r2SCAN predicts that NaAc2OsSe6 [Fm-3m] has a ρ_calc of 7.416 g cm⁻³, a mean nearest-neighbour (NN) spacing of 2.680 Å, a unit-cell edge length a of 10.07 Å and a mean distance d_avg of the 6 nearest atoms from the Os site of 2.439 Å.

LDA gives cubic GaNi3 [Fm-3m] a formation energy from the elements of -0.28 eV per atom.

DD-PBE0 predicts that monoclinic C8H8Br4 [P21/c] (pressure: 1.5 GPa) has a calculated min. direct gap of 5.551 eV.

PBEsol gives rhombohedral BiInNa2Cl6 [R3] a cell volume per atom of 28.5 Å³ per atom.

LDA predicts that C4H10Br2CuN10 [P-1] (remark: doubtful) has an electron effective mass m* of 4.83 m_e.

MACE-MPA-0 (machine-learned potential) predicts that tetragonal LiBSe2 [I-42d] (uniaxially strained by -0.5% along [001]) has a ΔE vs. the undeformed cell of 0.057 meV/atom and a longitudinal stress in uniaxial tension (+) or compression (−) of -0.197 GPa.

HSE06+D3 predicts that triclinic C2H7N3Se2 [P-1] has a calculated bandgap of 2.01 eV.

PBEsol+DMFT predicts that monoclinic Co4TiZr3Ge4 [Pm] (uniaxially strained by +2.4% along [100], zero transverse strain) has a calculated bandgap of 0.00 eV.

r2SCANh gives CsK2AsO4 [I-42m] a calculated bandgap of 5.01 eV.

PET-OMat-S (machine-learned potential) predicts that monoclinic PbAgLiSe2 [P2/c] has a cell volume per atom of 25.5 Å³ per atom.

r2SCAN predicts that Sr4In2Zn6Sn3Ge5 [Fmm2] (-1.5% biaxial strain in the (001) plane) has a unit-cell edge length a of 9.027 Å, a unit cell dimension b of 9.133 Å, a cell length c of 21.94 Å, a ρ_calc of 6.211 g cm⁻³, a mean nearest-neighbour (NN) spacing of 2.763 Å and a smallest first-neighbour distance of zinc of 2.465 Å.

r2SCAN predicts that trigonal Mg6Cd2S5Te3 [P3m1] has a calculated min. direct gap of 0.980 eV.

r2SCAN gives triclinic Cu4PtCo2 [P1] a cell volume per atom of 12.1 Å³ per atom.

r2SCAN predicts that tetragonal Al2Pd5U [I4/mmm] has a density of states N(E) averaged over approximately EF ± 0.2 eV of 0.516 states/eV per atom, a spin polarization near the Fermi level of 59.85 % and a maximum atom-resolved spin moment of 2.250 μB.

r2SCAN+D3(BJ) predicts that C8H4Cl2N2 [C2/c] (at 2 GPa) has a unit-cell edge length a of 3.600 Å, a unit cell dimension b of 18.40 Å, a cell length c of 10.29 Å, a ρ_calc of 1.942 g cm⁻³, a mean nearest-neighbour (NN) spacing of 1.249 Å and a smallest first-neighbour distance of carbon of 1.080 Å. When C8H4Cl2N2 (C2/c) is measured, a = 3.828, b = 18.905, c = 10.887 Å (120 K, X-ray diffraction, on the paper's own axes).

r2SCAN+D3(BJ) gives triclinic C16H10ZnN4O2 [P-1] (pressure: 6 GPa) (remark: doubtful: the cell isn't fully relaxed) a cell volume per atom of 8.1 Å³ per atom.

PBEsol gives monoclinic HgCu2SiSeS2Te [Cm] (remark: doubtful) an electron effective mass m* of 0.18 m_e.

LDA predicts that SrPbH6 [R-3] (remark: doubtful) has a formation energy from the elements of -0.04 eV per atom.

HSE06 gives rhombohedral ZnAg2IrSc4 [R-3m] (pressure: 8 GPa) a density of states N(E) averaged over approximately EF ± 0.2 eV of 0.518 states/eV per atom.

PBEsol gives orthorhombic Ni6PtFe5 [Immm] a formation energy from the elements of -0.08 eV per atom.

SCAN predicts that rhombohedral Al3Se3S [R-3m] has a density of states N(E) averaged over approximately EF ± 0.4 eV of 0.250 states/eV per atom.

HSE06 gives monoclinic Zr5Al15La3O37 [Cc] an average distance from the Zr site to the atoms in its nearest-neighbour shell of 2.096 Å.

PBEsol+SOC gives hexagonal Rh7V [P-6m2] (at the lattice parameters of VCo7) a density of states N(E) averaged over approximately EF ± 0.2 eV of 0.837 states/eV per atom.

rVV10 gives triclinic C6H5ClN2 [P-1] (pressure: 2 GPa) a min. optical phonon freq. at Γ (imag. as negative) of 47.11 cm^-1.